First-principles data

Calculations on AgCd2InO4 (I-42m, no. 121) (in the AgZn2InO4 lattice) with GGA-PBEsol yield a minimum optical phonon frequency ω_min at the Γ point (imaginary modes negative) of -91.90 1/cm.
Experiment gives unstrained KTe (P63/mmc) a volume of 42.70 Å³/atom (diffraction). Calculations on KTe (Pbam, no. 55) (ε_biax = -0.8% in the (001) plane) with DFT-LDA yield a volume per atom of 31.7 Å³/atom.
With SevenNet-0 (machine-learned potential), we obtain for Fe2Ni2Tl (R-3m, no. 166) a bulk modulus of 104 GPa.
Calculations on Ge6SiC (P3m1, no. 156) ((0001)-plane biaxial strain: +1.5%, cell clamped out of plane) with PET-OMAD-S (machine-learned potential) (remark: without LO-TO splitting) yield a highest optical phonon frequency at Γ of 606 1/cm.
With GGA-PBEsol, we obtain for MgZn5S2Se2Te2 (C2) an E_form of -0.69 eV atom⁻¹.
Calculations on Fe2Pt3Ni (C2/m) with SOGGA11 yield a volume per atom of 13.9 Å³/atom.
Calculations on Mg5VO6 (C2/m, no. 12) with r²SCAN yield a minimum optical phonon frequency ω_min at the Γ point (imaginary modes negative) of 269.0 1/cm.
With PET-OMAD-S+D3(BJ) (machine-learned potential), we obtain for ordered Ba0.25Sr0.5Ca0.25S (Cmmm, no. 65) a volume per atom of 25.7 Å³/atom.
With r²SCAN, we obtain for BeCuAgGeS4 (I-4, no. 82) an E_form of -0.54 eV atom⁻¹.
Calculations on Fr2AgBiBr3Cl3 (Fmm2, no. 42) with PET-MAD-S 1.6 (machine-learned potential) yield an E_form of -1.49 eV atom⁻¹.
With PET-OMat-S (machine-learned potential), we obtain for AlNbMo4 (P-3m1) a polycrystalline shear modulus in the Voigt-Reuss-Hill approximation of 63.68 GPa, a Young's modulus (Voigt–Reuss–Hill average) of 172.7 GPa, an elastic constant C11 of 298.6 GPa, an elastic constant C12 of 165.2 GPa, an elastic constant C13 of 142.6 GPa and an elastic constant C33 of 305.4 GPa.
Calculations on Zr4PdAu (P4/mmm) with GGA-PBEsol yield a volume per atom of 20.0 Å³/atom.